Computed values

- villiaumite (NaF): r²SCAN atomic volume 12.0 A^3/atom [experiment: volume = 12.44 Å³/atom (303 K, diffraction)]
- L21 ScPd2Al: r²SCAN atomic volume 15.9 A^3/atom
- PbTi2O5 (Pmmn): r2SCANh atomic volume 13.7 A^3/atom
- Ni2Rh3Pt3 (Im-3m): r²SCAN atomic volume 13.7 A^3/atom
- La16CoTe15 (Im-3m): r2SCAN+rVV10 atomic volume 33.5 A^3/atom
- AlV2O4 (P2/m): r²SCAN atomic volume 9.7 A^3/atom [experiment: AlV2O4 (Fd-3m): volume = 9.82 Å³/atom (diffraction)]
- β-MnTe2O5: r2SCAN+U atomic volume 15.5 A^3/atom [experiment: volume = 15.40 Å³/atom (diffraction)]
- ScZr5ZnSb (C2): r2SCAN+rVV10 atomic volume 22.2 A^3/atom